ordered Ba₀.₂₅Ca₀.₇₅O in Pm-3m | PBEsol | volume: 15.8 Å³/atom
LiSbS in P21/m | HSE06 | volume: 23.4 Å³/atom
HgAg₂SiSeTe₃ in Cm | r2SCAN | volume: 30.1 Å³/atom
PbSnCd₂PAs₃ in P1 | HSE06 | volume: 28.3 Å³/atom
PtNiNb₄ in P4mm | r2SCAN+rVV10 | volume: 16.2 Å³/atom
Sr2CdAs2 in Cmc21 | r2SCAN+D3(BJ)-ATM | volume: 28.5 Å³/atom; vs expt.: volume = 28.52 Å³/atom (150 K, diffraction)
CuAuCs₂SeS in P1 | PBEsol (remark: doubtful: it relaxed to a cell whose proportions differ from the given one's by over 8%) | volume: 35.6 Å³/atom
Cu₂ThBa₂S₅ in C2/m | PET-MAD-S 1.6 (machine-learned potential) | volume: 24.0 Å³/atom; vs expt.: volume = 23.49 Å³/atom (100 K, diffraction)
AgAu₂Nb in P4/mmm | PET-OMat-S (machine-learned potential) | volume: 17.8 Å³/atom
PtIr in I4₁/amd | r2SCAN | volume: 14.7 Å³/atom
Ba2Mg5Si3 in P4mm | r2SCAN | volume: 25.5 Å³/atom
RbNiBr3 in P63/mmc | PBEsol (remark: not the ground state) | volume: 27.9 Å³/atom; vs expt.: volume = 28.40 Å³/atom (diffraction)
Al₄YLaCa₂Si₄ in C2/m | PBEsol | volume: 21.3 Å³/atom
InBPSb in P3m1 | BEEF-vdW | volume: 22.5 Å³/atom
TaGaBaO₅ in C2/c | SevenNet-l3i5 (machine-learned potential) | volume: 15.0 Å³/atom
Pd₃Se₄ in C2/m | PET-OMat-S (machine-learned potential) | volume: 20.0 Å³/atom
CdZnCs₂As₂ in P-4m2 | PET-OMAD-S (machine-learned potential) | volume: 29.0 Å³/atom
LuNiAl2 in Cmcm | r2SCAN+rVV10 | volume: 16.6 Å³/atom
Li2PtF6 in P42/mnm | PET-MAD-S 1.6 (machine-learned potential) | volume: 10.9 Å³/atom; vs expt.: volume = 10.93 Å³/atom (150 K, diffraction)
La₂Se₃ in P2₁/m | HSE06 | volume: 30.4 Å³/atom
Fe₂Y₂CSi₂ in C2/m | PET-OMat-S (machine-learned potential) | volume: 15.4 Å³/atom
Bi6O8ICl in I4/mmm | PBEsol | volume: 18.1 Å³/atom
AgLi₄Lu in P6/mmm | r2SCAN | volume: 19.3 Å³/atom
Cd₃BeTe₄ in I-42m | r2SCAN | volume: 31.6 Å³/atom